With DFT-r2SCAN, we obtain for CsAsTe$_{2}$ (P4/mbm) a heat of formation of -0.3 eV atom⁻¹.
With PBE+D3, we obtain for AgO$_{4}$I (I-42m) (biaxially strained by +0.8% in the (001) plane) a volume of 17 Å³ per atom. Experiment gives unstrained AgO4I (I41/a) a volume of 14.51 Å³/atom (diffraction).